DFT results

NaLa₂RuO₆ in C2/m by PBEsol (remark: not the ground state) => magnetic moment 0.30 μ_B/atom
Ca2MnI6 in P-31m by rVV10 (remark: doubtful) => mh* (harmonic average over directions) 0.945 m0
ordered Hf₀.₅Ti₀.₅B₂ in P6/mmm by PBEsol => phonon-limited in-plane resistivity ρab at room temperature 5.067 μΩ·cm, c-axis ρe-ph at room temperature 7.636 μΩ·cm, EPC constant λ 0.112, electron MFP at room temperature 42.17 nm
ordered Ga₀.₅Al₀.₅N in Pmmn, (100) plane strained biaxially by -2% by PBEsol on HSE06 bands with spin–orbit coupling => isotropically averaged electron mobility μe at room temperature 575.9 cm²/(V s), mean electron mobility in the plane of strain at room temperature 554.6 cm²/(V s), μe,⊥(300 K) along the strain-plane normal 618.7 cm²/(V s), μh (300 K, directional average) 76.67 cm²/(V s), average hole drift mobility in the plane of strain at room temperature 105.5 cm²/(V s), hole mobility μh normal to the plane of strain at room temperature 18.91 cm²/(V s); vs experiment: Ga0.5Al0.5N (alloy, P63mc): electron mobility = 33.6 cm²/(V s) (film, doped, 1.4e+18 carriers per cm³, 295 K, Hall mobility, van der Pauw Hall effect); Ga0.5Al0.5N (alloy, wurtzite, P63mc): hole mobility = 2.7 cm²/(V s) (film, 2.2e+17 carriers per cm³, p-type, Mg-doped, on AlN/sapphire template)
Au2AgPd3In2 in C222 by HSE06 => volume per atom 17.1 Å³/atom
alpha-titanium in P6₃/mmc, (10-10) plane strained biaxially by -2.4% by PBEsol (remark: without LO-TO splitting) => highest-frequency Γ mode without LO–TO splitting 225 cm⁻¹
Be2SbN3 in Cmc21, at 10 GPa by r2SCAN => volume per atom 9.2 Å³/atom
AlBN₂ in R3m by PBEsol on HSE06 bands with spin–orbit coupling => isotropically averaged electron mobility μe at room temperature 260.8 cm²/(V s), 300 K electron mobility parallel to the basal plane 216.5 cm²/(V s), electron mobility along the c axis at room temperature 349.5 cm²/(V s), μh (300 K, directional average) 39.85 cm²/(V s), hole mobility in the ab plane at room temperature 54.03 cm²/(V s), hole mobility along the c axis at room temperature 11.48 cm²/(V s)
Sc₃S₄ in I4/mmm, (100) plane strained biaxially by +1.6% by vdW-DF2 => volume per atom 21.7 Å³/atom
CuHgInTe₂S in P1 by PBEsol => K0 53 GPa
Na₂H₂SSe in Pm by SevenNet-l3i5 (machine-learned potential) (remark: doubtful: it relaxed to a cell whose proportions differ from the given one's by over 8%) => formation energy -0.61 eV/atom
CuAl2-type Zr₂Fe by r2SCAN => density of states N(E) averaged over approximately EF ± 0.4 eV 0.965 states/eV per atom, highest phonon frequency at q = 0 for the cell used in the calculation 253.2 cm⁻¹
rock-salt caesium fluoride in Fm-3m, (001) plane strained biaxially by +1.5% by r2SCAN+SOC => effective mass of electrons 0.42 m0
ordered Cd₀.₈Zn₀.₂S in R3m by optB88-vdW => volume per atom 25.1 Å³/atom
TiPtAu in P4/nmm by PET-MAD-S 1.6 (machine-learned potential) => minimum optical phonon frequency ω_min at the Γ point (imaginary modes negative) 57.82 cm⁻¹
PdRh₃Co₆ in Amm2 by r2SCAN => magnetic moment 1.40 μ_B/atom
CsBiSeS in Cm by PET-OMAD-S (machine-learned potential) => volume per atom 31.4 Å³/atom
TaW₃ in P2/m by r2SCAN => crystallographic density Dx 18.65 g/cm³, mean distance to the closest neighbouring atom 2.759 Å, a 2.771 Å, unit-cell edge length b 4.515 Å, c 5.296 Å, conventional-cell β 100.2 degrees
1T-hafnium(IV) selenide in P-3m1, ε_[1-100] = +1.6%, uniaxial by r2SCAN+rVV10 => volume per atom 25.4 Å³/atom
RuPt in P-6m2 by LDA+SOC => density of states N(E) averaged over approximately EF ± 0.2 eV 1.273 states/eV per atom, average electron speed at the Fermi level 3.637 10⁵ m/s
ZnHg3Se4 in R3m by Stillinger-Weber (force field) => minimum optical phonon frequency ω_min at the Γ point (imaginary modes negative) 30.40 cm⁻¹
zircon-type ZrSiO₄, (110) plane strained biaxially by +2% by r2SCAN => lattice strain Δd/d0 of the (110) planes -2.358 %
SiO₂ (silicon(IV) oxide) in C222₁, ε_[001] = +4.5%, uniaxial by r2SCAN (remark: doubtful: the cell's symmetry or starting geometry may have kept it from a lower structure) => volume per atom 15.7 Å³/atom; vs experiment: unstrained SiO2 (C2221): volume = 15.08 Å³/atom (diffraction)
RuGa₂ in Fddd by r2SCAN => maximum distance from Ru to its first-shell neighbors 2.740 Å
CdAuSn in F-43m, in the AgAuSn lattice by GAM => density of states N(E) averaged over approximately EF ± 0.2 eV 0.361 states/eV per atom, average electron speed at the Fermi level 10.53 10⁵ m/s, direction-averaged Drude plasma frequency 6.567 eV, ρ × λ (directional average) 12.53 10⁻¹⁶ Ω m²
InB₃As₂Sb₂ in C2 by HSE06 => mh* (harmonic average over directions) 0.181 m0
RbO₄Cl in I-42m by OFR2 => volume per atom 18.7 Å³/atom; vs experiment: RbO4Cl (Pnma): volume = 16.82 Å³/atom (diffraction)
MgLu₂GeO₆ in R3, +2.4% biaxial strain in (0001), no Poisson relaxation by HSE06 => computed bandgap 5.47 eV
AlAsO₄ (aluminum orthoarsenate) in Cmmm by HSE06 (remark: doubtful: it includes the strain energy of another functional's geometry) => formation energy -2.08 eV/atom; vs experiment: AlAsO4 (P3121): formation enthalpy = -1431.1 kJ/mol, or -2.4721 eV/atom (298.15 K)
Ba₄Ge₂SeS₇ in P1, in the Ba₄Si₂SeS₇ lattice by PBEsol => minimum optical phonon frequency ω_min at the Γ point (imaginary modes negative) 50.09 cm⁻¹, mean high-frequency relative permittivity 5.668, direction-averaged n(0) 2.381
GaBP2 in P-4m2, -0.5% uniaxial strain along [001] by PBEsol => strain energy 0.231 meV atom⁻¹, σ_uniaxial (tensile > 0) -0.946 GPa
NbVPd₈ in Cmmm by WC => density of states N(E) averaged over approximately EF ± 0.2 eV 1.061 states/eV per atom